DFT results

The (11-20) surface plane of ZnCdMgO3 [P3m1, No. 156] (slab thickness = 10.0 Å) was studied in PBE, where its electron affinity (EA) equals 4.44 eV. Within PBE, the (11-20) surface plane of ZnCdMg2O4 [R3m, No. 160] (slab thickness = 6.2 Å) is found to have an electron affinity (EA) of 4.05 eV. The (11-20) surface plane of Hg2CdTe3 [P3m1, No. 156] (slab thickness = 4.6 Å) was studied in PBEsol, where its electron affinity (EA) equals 3.63 eV. Within r2SCAN, the (100) surface plane of Sc4AlN5 [I4/m, No. 87] (slab thickness = 6.9 Å) is found to have an electron affinity (EA) of 2.30 eV. Within HSE03, the (111) surface plane of cubic Li2S (slab thickness = 9.9 Å) is found to have an electron affinity (EA) of 1.07 eV. Within HSE06@PBE, the (11-20) surface plane of SrBaPI [R3m, No. 160] (slab thickness = 9.2 Å) is found to have an electron affinity (EA) of 1.73 eV. The (010) surface plane of ZnHg2Te3 [Imm2, No. 44] (slab thickness = 20.0 Å) was studied in r2SCAN, where its electron affinity (EA) equals 4.48 eV. Within PBE+D3(BJ), a 2D sheet of 1T-SnSe2 (4 monolayers) is found to have an electron affinity (EA) of 5.29 eV. In experiments on SnSe2 (P-3m1), the electron affinity is 5.18 eV (n-type). A 2D sheet of MoWS2Se2 [Pm, No. 6] (1 ML) was studied in r²SCAN+D3(BJ), where its electron affinity (EA) equals 4.04 eV. The (11-20) surface plane of CuPt-ordered Ga2AsSb (slab thickness = 8.5 Å) was studied in PBE+D3, where its electron affinity (EA) equals 3.97 eV. Within LDA, a sheet of BiSbSeTe2 [R3m] (2 layers) (remark: doubtful) is found to have an electron affinity (EA) of 4.81 eV. Within LDA, the (101) surface plane of Zr4HfO10 [I4/m, No. 87] (slab thickness = 8.5 Å) is found to have an electron affinity (EA) of 2.82 eV. Within PBEsol, the (100) surface plane of Ti2CaSrO6 [I-42m, No. 121] (slab thickness = 10.8 Å) is found to have an electron affinity (EA) of 3.73 eV. The (110) surface plane of zincblende CdTe (slab thickness = 11.7 Å) was studied in LDA, where its electron affinity (EA) equals 3.99 eV. Experiment gives CdTe (F-43m) an electron affinity of 4.28 eV. Within PBE+D3(BJ), a 2D sheet of ReWNbS6 [Cm, No. 8] (1 ML) is found to have an electron affinity (EA) of 4.34 eV. A (100) thin film of In2Sc3N5 (~9 Å slab cut parallel to {211} of the cubic parent structure, with Al occupying the outermost Sc sites) was studied in PW91, where its electron affinity (EA) equals 4.37 eV. The (001) surface of LaLuO3 [Pnma] (8.7 Å film) was studied in PBE+D3(BJ), where its electron affinity (EA) equals 1.68 eV. Within AM05, a neutral Mo vacancy in a sheet of MoS2 (36-atom cell) is found to have an electron affinity (EA) of 5.41 eV. Within PBE, a (100) thin film of AlKF4 (thickness t ≈ 7 Å (ordered-cell indices), Br substitution at the outermost F sites) is found to have an electron affinity (EA) of 2.59 eV. The (001) surface plane of rocksalt SnTe [Fm-3m, No. 225] (slab thickness = 12.5 Å) was studied in rSCAN, where its electron affinity (EA) equals 3.54 eV. Experimentally, SnTe (Fm-3m) has an electron affinity of 4.2 eV (8e+20 carriers per cm³, from Al-Al2O3-SnTe junction, tunnelling). Within WC, the (100) surface plane of Zn2MgTe3 [Imm2, No. 44] (slab thickness = 8.7 Å) is found to have an electron affinity (EA) of 3.38 eV. A (010) thin film of Al2GaN3 (~14 Å slab cut parallel to {110} of the cubic parent structure, with In occupying the outermost Al sites) was studied in revTPSS, where its electron affinity (EA) equals 4.14 eV. Neutral silicon on the tin site (Si_Sn) (site 1 of 2) in a sheet of Sn3SiS8 (24 atoms per supercell) was studied in rev-vdW-DF2, where its electron affinity (EA) equals 5.76 eV. Within LDA, the (100) surface plane of PbFCl-type YOCl (slab thickness = 3.9 Å) is found to have an electron affinity (EA) of 2.34 eV. Within r2SCAN, the (11-20) surface plane of Li2HCl [R-3m, No. 166] (slab thickness = 5.0 Å) is found to have an electron affinity (EA) of 1.34 eV. A 2D sheet of monoclinic InSe (1 ML) was studied in LDA, where its electron affinity (EA) equals 3.91 eV. In the lab, InSe (layered, R3m) shows an electron affinity of 4.45 eV (few layers). The (110) surface of rock-salt RbH [Fm-3m] (16.8 Å film) was studied in PBEsol, where its electron affinity (EA) equals 0.86 eV. The (010) surface plane of shcherbinaite (V2O5) (slab thickness = 11.5 Å) was studied in PBE+U, where its electron affinity (EA) equals 4.83 eV. In the lab, V2O5 (Pmmn) shows an electron affinity of 6.46 eV. Within SCAN, the (010) surface plane of SiGe [Imm2, No. 44] (slab thickness 12.9 Å, H-passivated) is found to have an electron affinity (EA) of 3.89 eV. Within MS2, the (001) surface plane of CaC2-type BaO2 (slab thickness = 6.9 Å) is found to have an electron affinity (EA) of 1.67 eV. A 2D sheet of 3R-GaSe (3 monolayers) was studied in LDA+SOC, where its electron affinity (EA) equals 4.32 eV. In experiments on GaSe (phase not stated), the electron affinity is 3.35 eV. Within HSE06+D3(BJ), the (010) surface of In2GaAs2Sb [Imm2] (19.3 Å film) is found to have an electron affinity (EA) of 3.95 eV.